Computed values

crystal  space group  case  method  remark  cell volume per atom [Å³ per atom]  lab value
Ag2CaBaAs2  P-3m1, #164  -  BEEF-vdW  -  26.0  -
ScSiTe3  P-31m, #162  -  r2SCAN+D3(BJ)  -  30.5  -
MoNbSe4  P-3m1, #164  -  GFN1-xTB (tight binding)  doubtful: it relaxed to a cell whose proportions differ from the given one's by over 8%  18.7  -
AgCu2GaS4  Pmn21  -2% uniaxial strain along [001]  GGA-PBEsol  -  18.7  -
SnPb5S6  P2/m, #10  at p = 4.5 GPa  r²SCAN  -  24.6  -
MoNbTi2S8  Pmm2, #25  -1% [100] uniaxial strain  rev-vdW-DF2  -  18.6  -
CuNi3  I4/mmm, #139  -  r²SCAN  -  10.7  -
Ti2W5  C2/m  -  GGA-PBEsol  -  15.6  -
Ni2FeTi  I4/mmm, #139  -  r²SCAN  doubtful  11.9  -
CdSnSSe  P2/m, #10  under biaxial strain of -2.4% in the (001) plane  r²SCAN  -  23.3  -
6H-Ta2SrBa3O9  -  under biaxial strain of +2.4% in the (0001) plane  HSE  -  16.9  unstrained Ta2SrBa3O9 (P63/m): volume = 16.35 Å³/atom (diffraction)
Cu2SiSe3  Cm, #8  Imm2 atomic arrangement  r²SCAN  -  20.7  -
hexagonal close-packed Ni  -  -  GGA-PBEsol  -  10.4  Ni (Fm-3m): volume = 10.94 Å³/atom (diffraction)
CrRbS2O8  P-3, #147  -  GGA-PBEsol  -  13.9  -
IrRuO4  Pmn2_1, #31  under biaxial strain of -1.2% in the (001) plane  r²SCAN  -  10.5  -
BaSrTi2Sn4O12  I4mm  -  GGA-PBEsol  -  13.0  -